When tetragonal SnSi₂ (I4̄m2) is calculated with DFT (PBE), the volume is 25.3 Å³/atom.

When trigonal Al₄Ga₂PAs₅ (P3m1) (+1.2% shear, axes [0001] and [11̄00]) is calculated with DFT (PBEsol), the theoretical band gap is 0.99 eV.

When trigonal ordered Sn₀.₁₂₅Ge₀.₂₅Si₀.₆₂₅ (P3m1) (+1.6% (0001) biaxial strain, out-of-plane dimension fixed) is calculated with PET-OMat-S (machine-learned potential), the energy relative to the unstrained cell is 6.005 meV/atom and the mean in-plane stress, positive in tension is 2.501 GPa.

When tetragonal VF₂ (P4₂/mnm) is calculated with RPBE, the net moment is 1.00 μB/atom.

We ran PBE+D3+SOC on CdZnTe2 (P3m1) (at 6 GPa) and found that its mean electron mass is 0.11 m_e.

We ran MS2 on hexagonal SbNbBi₂Br₂ (P6̄m2) and found that its density of states within about 0.2 eV of the Fermi level is 0.479 states/eV per atom.

We ran DFT (PBEsol) on tetragonal Sc₂O₂S (I4/mmm) and found that its lowest optical phonon at the zone centre (negative if imaginary) is -68.17 cm⁻¹.

When cubic BiCo₂Ti (Fm3̄m) is calculated with DFT-LDA, the lowest optical phonon at the zone centre (negative if imaginary) is -91.48 cm⁻¹.

When Sc2CuS3Se (P-6m2) (-1.5% uniaxial strain along [11-20]) is calculated with PBE+D3(BJ), the density of states within about 0.2 eV of the Fermi level is 0.324 states/eV per atom, the spin polarisation near the Fermi level is -42.77 %, the largest spin moment on one atom is 0.145 μB, the energy relative to the unstrained cell is 1.316 meV/atom and the uniaxial stress, positive in tension is -1.364 GPa.

When CdZnSSe (Pmm2) (+2.25% biaxial strain in the (100) plane) is calculated with r2SCAN meta-GGA, the energy relative to the unstrained cell is 8.324 meV/atom and the mean in-plane stress, positive in tension is 2.454 GPa.

We ran DFT (PBEsol) on rhombohedral AlScO₃ (R32) and found that its theoretical smallest direct gap is 4.473 eV.

We ran rSCAN on monoclinic Ni₂Ti₂HfSi₃ (Pm) and found that its density of states within about 0.2 eV of the Fermi level is 0.907 states/eV per atom.

When orthorhombic WVHf₂Si₄ (Pmmm) is calculated with r2SCAN meta-GGA, the density of states within about 0.2 eV of the Fermi level is 0.642 states/eV per atom.

When rhombohedral AlGaS₃ (R3̄) is calculated with SevenNet-l3i5 (machine-learned potential), the bulk modulus is 90 GPa.

We ran SevenNet-l3i5 (machine-learned potential) on tetragonal MnBaSb₂ (I4/mmm) (uniaxially strained by +1% along [110]) and found that its volume is 31.1 Å³/atom. Experimentally, unstrained MnBaSb2 (I4/mmm) has a volume of 31.22 Å³/atom (diffraction).

We ran DFT (PBEsol) on orthorhombic NbNF (Pmn2₁) and found that its energy of formation is -1.71 eV/atom.

We ran SCAN on rhombohedral NbVLi₂O₆ (R3̄) (remark: doubtful: it includes the strain energy of another functional's geometry) and found that its energy of formation is -2.66 eV/atom.

We ran HSE06@PBE on hexagonal CdS (P6₃mc) (uniaxially strained by -0.75% along [0001]) and found that its theoretical band gap is 2.06 eV. In experiments on unstrained CdS (cubic, F-43m), the band gap is 2.5 eV (direct).

We ran DFT-LDA on monoclinic ordered Zr₀.₂₅Ti₀.₇₅Si (Pm) (at 2 GPa) and found that its density of states within about 0.2 eV of the Fermi level is 0.293 states/eV per atom.

We ran DFT (PBEsol) on tetragonal AlLi₃ (I4/mmm) and found that its density is 1.175 g/cm³, its mean distance to the nearest neighbour is 2.840 Å, its lattice constant a is 4.017 Å, its lattice constant c is 8.371 Å and its mean distance from the Li site to its 12 nearest neighbours is 2.881 Å.

When Pb2SiGeO8 (Pm) is calculated with r2SCAN meta-GGA (remark: doubtful: the gap is so narrow that the bands may be inverted), the hole mass (harmonic mean over directions) is 2.462 m_e.

When CoPd3 (P4/mmm) (at 4 GPa) is calculated with DFT (PBEsol), the theoretical band gap is 0.00 eV.

When orthorhombic PtSi is calculated with DFT (PBE), the longest distance from Si to its first shell of neighbours is 2.896 Å.

We ran PBEsol+U on anti-ReO3 Cu₃N (uniaxially strained by -3.6% along [001]) (remark: doubtful) and found that its uniaxial stress, positive in tension is -9.821 GPa.

We ran MS2 on rock-salt GaP (Fm3̄m) and found that its energy of formation is 0.01 eV/atom. As measured, GaP (F-43m) has a formation enthalpy of -24 kcal/mol (298 K).

We ran PET-OMat-S+D3(BJ) (machine-learned potential) on 2H-PbI₂ (-2.25% (0001) biaxial strain, out-of-plane dimension fixed) and found that its energy relative to the unstrained cell is 4.664 meV/atom and its mean in-plane stress, positive in tension is -0.835 GPa.

We ran bond-order (force field) on cubic GaAs (under biaxial strain of -1.5% in the (001) plane) (remark: without LO-TO splitting) and found that its top optical phonon is 312 cm-1. Measurements on unstrained GaAs (F-43m) find a highest zone-centre phonon of 268.2 cm⁻¹ (far-infrared ellipsometry).

We ran PET-MAD-S 1.6 (machine-learned potential) on monoclinic NbTaO₅ (P2₁/m) (under biaxial strain of -3% in the (001) plane) and found that its volume is 13.4 Å³/atom.

When cubic SnTiPb₂O₆ (Fm3̄m) (ε = +2% along [110], all other strain components zero) is calculated with DFT (PBEsol), the energy relative to the unstrained cell is 2.828 meV/atom and the uniaxial stress, positive in tension is 3.785 GPa.

When monoclinic ordered Mg₀.₂₅Hg₀.₇₅S (Pm) is calculated with r2SCAN meta-GGA, the volume is 25.2 Å³/atom.

When hcp Mg (under biaxial strain of -3.6% in the (112̄0) plane) is calculated with DFT (PBEsol) (remark: without LO-TO splitting), the top optical phonon is 281 cm-1. When unstrained Mg (hcp, P63/mmc) is measured, the highest zone-centre phonon is 7.23 THz (290 K, Γ3+ mode, from force-constant fit to measured phonon data).

We ran optB88-vdW on hexagonal Bi₂InAg₉ (P6̄m2) and found that its volume is 21.1 Å³/atom.